At the r²SCAN+rVV10 level, C₂H₈B₆O₉ (P3₁21) shows an energy of formation of -1.61 eV per atom.
According to r2SCAN, Li₂BN₂ (Immm) has a calculated band gap of 0.17 eV.
According to r²SCAN+D4, BiIrOS₂ (Pnma) has a volume of 17.5 Å³ per atom.
At the PBE level, Mg₃In₂Te₆ (C2) shows a volume of 36.1 Å³ per atom.
At the r²SCAN+U+rVV10 level, Be₂MnI₆ (C2/m) shows a volume of 32.0 Å³ per atom.
Experiment gives RbAu3Se2 (P-3m1) a volume of 28.17 Å³/atom (diffraction). At the r2SCAN level, RbAu₃Se₂ (P3̄m1) shows a volume of 29.7 Å³ per atom.
At the r²SCAN+rVV10 level, Rb₃AuS (P6₃/mmc) shows an energy of formation of -0.77 eV per atom.
In experiments on LiTiO2 (Fm-3m), the density is 3.8 g/cm³ (powder, cubic, disordered Li and Ti). According to r²SCAN+U, lithiated spinel LiTiO₂ (without spin polarization) has a density of 3.99 g/cm³ and a states at Fermi level of 0.426 per eV per atom.